First-principles data

- hematophanite-type Pb<sub>4</sub>Fe<sub>3</sub>O<sub>8</sub>Br, at 3 GPa: AM05 density of states within about 0.4 eV of the Fermi level 0.430 states/eV per atom, spin polarisation near the Fermi level -50.41 %, largest spin moment on one atom 3.598 μB [measured: Pb4Fe3O8Br (P4/mmm) at ambient pressure: ordered moment = 4.01 μB (for Fe, 10 K, neutron powder diffraction)]
- rhombohedral Na<sub>2</sub>ZrSeO<sub>6</sub> (R-3), under biaxial strain of +2% in the (0001) plane: PET-OMat-S (machine-learned potential) energy relative to the unstrained cell 7.687 meV/atom, mean in-plane stress, positive in tension 5.300 GPa
- cubic cobalt diphosphide (Pa-3): DFT-r2SCAN density 5.072 g/cm³, mean distance to the nearest neighbour 2.205 Å, lattice constant a 5.409 Å, mean distance from the Co site to its 6 nearest neighbours 2.258 Å [measured: CoP2 (monoclinic, P21/c): density = 5.08 g/cm³ (300 K)]
- cubic WCo<sub>7</sub> (Fm-3m), +2% (001) biaxial strain, out-of-plane dimension fixed: DFT-PBEsol theoretical band gap 0.00 eV
- monoclinic Mg<sub>4</sub>HgS<sub>4</sub>Te (Cm): DFT-r2SCAN energy of formation -1.27 eV per atom
- trigonal Zr<sub>2</sub>VS<sub>2</sub>Se<sub>4</sub> (P3m1): PET-OMat-S (machine-learned potential) (remark: doubtful: it includes the strain energy of another functional's geometry) energy of formation -1.15 eV per atom
- C16F8I2 (P21/c), at 8 GPa: r2SCAN+D3(BJ)-ATM theoretical smallest direct gap 2.037 eV
- TiNbW2C3 (Cm): DFT (LDA) theoretical band gap 0.00 eV
- cubic CdAg<sub>3</sub> (Pm-3m): DFT-PBEsol energy of formation -0.06 eV per atom
- orthorhombic Hf<sub>2</sub>IrPtCu<sub>2</sub>Al<sub>2</sub> (Pmmm): DFT-r2SCAN density 12.40 g/cm³, mean distance to the nearest neighbour 2.711 Å
- trigonal ordered Mg<sub>0.2</sub>Hg<sub>0.8</sub>S (P3m1), [1-100] axis strained uniaxially by -2%: N12 (remark: doubtful: the gap is so narrow that the bands may be crossed or inverted) theoretical smallest direct gap 0.074 eV
- M'-gadolinium tantalate: DFT-r2SCAN (remark: doubtful: it includes the strain energy of another functional's geometry) energy of formation -3.54 eV per atom
- tetragonal CrPt<sub>4</sub>RhP (P4/mmm): PET-OMat-S (machine-learned potential) bulk modulus 192 GPa
- cubic Ba<sub>2</sub>IrO<sub>6</sub> (Fm-3m): HISS volume 15.0 Å³ per atom
- CrSn2O6 (P42/mnm): DFT-PBEsol density of states within about 0.4 eV of the Fermi level 0.257 states/eV per atom, spin polarisation near the Fermi level 99.97 %, largest spin moment on one atom 1.971 μB
- Zr2PtIr3Si4 (P-4m2): PET-OMat-S (machine-learned potential) (remark: without LO-TO splitting) top optical phonon 500 cm⁻¹